First-principles data

Within PBEsol, Al3BN4 in P-43m (+2.4% biaxial strain in the (001) plane) is found to have a lowest Γ-point phonon frequency excluding acoustic modes (imaginary reported as negative) of 323.5 cm⁻¹, an average ε_∞ of 4.947, a long-wavelength refractive index n_∞ averaged over polarisation directions of 2.224 and an optical anisotropy Δn (n_e − n_o) of 0.003.
PTaF8 in Cmmm was studied in r²SCAN, where its directionally averaged hole effective mass (harmonic mean) equals 1.800 m₀.
Within PET-OMAD-S (machine-learned potential), ZnZr2NiIn in Cmmm (at 10 GPa) is found to have a V/N of 16.4 A^3/atom.
CuCo2Pd in P4mm was studied in SevenNet-0 (machine-learned potential), where its V/N equals 12.3 A^3/atom.
PtAu in R-3m was studied in PET-OMAD-S (machine-learned potential), where its elastic modulus C44 equals 19.04 GPa, its Hill-averaged Poisson ratio equals 0.417, its longitudinal wave speed c_L in a polycrystal equals 3.630 km s⁻¹, its shear sound speed (polycrystalline) equals 1.373 km s⁻¹ and its Debye temperature derived from elastic moduli equals 184.4 K.
VMoN2 in P-3m1 (+2% uniaxial strain along [0001]) was studied in r²SCAN, where its D(E) averaged from about 0.2 eV below to about 0.2 eV above E_F equals 0.488 states/eV per atom, its mean magnitude of the group velocity on the Fermi surface equals 4.916 10⁵ m/s, its strain energy per atom equals 8.207 meV/atom and its σ (uniaxial, tension positive) equals 14.29 GPa.
Within PBEsol, In3GaPSb3 in Pmm2 (+0.75% biaxial strain in the (001) plane) is found to have a lowest Γ-point phonon frequency excluding acoustic modes (imaginary reported as negative) of 35.40 cm⁻¹.
Experiment gives unstrained Zr0.5Ti0.5O2 (orthorhombic, Pbcn) a density of 5.15 g/cm³ (theoretical density from unit cell). Within PBE, ordered Zr0.5Ti0.5O2 in Pmn21 (-0.5% biaxial strain in the (001) plane) is found to have an a of 3.126 Å, a lattice constant b of 9.493 Å, a unit cell dimension c of 4.785 Å, a ρ of 4.751 g/cm^3, an average nearest-neighbor distance of 2.002 Å and a shortest center-to-vertex distance in the Ti coordination polyhedron of 1.932 Å.
In2AlP2As in P3m1 was studied in HSE03, where its calculated E_g equals 1.25 eV.
indium phosphate (InPO4) in P3121 (+3% shear strain between [1-100] and [11-20]) was studied in r²SCAN, where its average nearest-neighbor distance equals 1.619 Å, its shortest center-to-vertex distance in the In coordination polyhedron equals 2.029 Å and its maximum first-shell In–neighbour separation r_max equals 2.063 Å.
When GaSb (zinc blende, F-43m) is measured, the highest zone-centre phonon is 225.6 cm⁻¹ (Raman scattering). Within MACE-MPA-0 (machine-learned potential), wurtzite gallium antimonide in P63mc (remark: without LO-TO splitting) is found to have an ω_max(Γ) of 203 cm⁻¹.
CdPbO2 in P4mm was studied in rev-vdW-DF2, where its ΔH_f equals -1.03 eV atom⁻¹.
Within HSE06@PBE, Sn2HfSiO8 in C2 (on the lattice of Sn2GeSiO8) is found to have a calculated E_g of 4.73 eV.
HfZr3C2N2 in Cm (-1.5% biaxial strain in the (100) plane) was studied in PET-MAD-S 1.6 (machine-learned potential), where its strain energy per atom equals 8.210 meV/atom and its average of the two in-plane principal stresses (tension taken as positive) equals -7.144 GPa.
Cs2AgSbI6 in P4/mmm was studied in r²SCAN (remark: doubtful: it includes the strain energy of another functional's geometry), where its ΔH_f equals -1.05 eV atom⁻¹.
NbV2MoSe6 in R3 was studied in PBEsol, where its V/N equals 18.9 A^3/atom.
MgCdSe2 in P3m1 was studied in PBE0@PBE, where its calculated E_g equals 2.81 eV.
Within PBE, Nb3As in Pm-3n (+2.25% shear strain between [001] and [110]) (remark: doubtful) is found to have a D(E) averaged from about 0.2 eV below to about 0.2 eV above E_F of 0.468 states/eV per atom.
MnGa2SiO6 in P-6m2 (at 3 GPa) was studied in PET-OMat-S (machine-learned potential), where its V/N equals 10.8 A^3/atom.
Within PET-OMat-S+D3(BJ) (machine-learned potential), Rb5PH2 in P4/mmm is found to have an elastic modulus C11 of 24.76 GPa, an elastic modulus C12 of 3.48 GPa, an elastic modulus C13 of 0.21 GPa, an elastic modulus C33 of 5.95 GPa and an elastic modulus C44 of -3.76 GPa.
ZnCu2P2 in I4/mmm was studied in MACE-MPA-0 (machine-learned potential) (remark: without LO-TO splitting), where its ω_max(Γ) equals 468 cm⁻¹.
TaMnSi in P-62m was studied in PET-OMat-S (machine-learned potential), where its elastic modulus C44 equals 156.6 GPa, its Hill-averaged Poisson ratio equals 0.237, its longitudinal wave speed c_L in a polycrystal equals 5.690 km s⁻¹, its shear sound speed (polycrystalline) equals 3.342 km s⁻¹ and its Debye temperature derived from elastic moduli equals 460.1 K.
In experiments on MnV (Pm-3m), the volume is 12.19 Å³/atom (diffraction). Within PBEsol, MnV in P-6m2 is found to have a V/N of 12.0 A^3/atom.
WRuIrCo in Pmmm (+1.5% uniaxial strain along [100], other dimensions held) was studied in r²SCAN, where its D(E) averaged from about 0.2 eV below to about 0.2 eV above E_F equals 0.497 states/eV per atom and its mean magnitude of the group velocity on the Fermi surface equals 4.891 10⁵ m/s.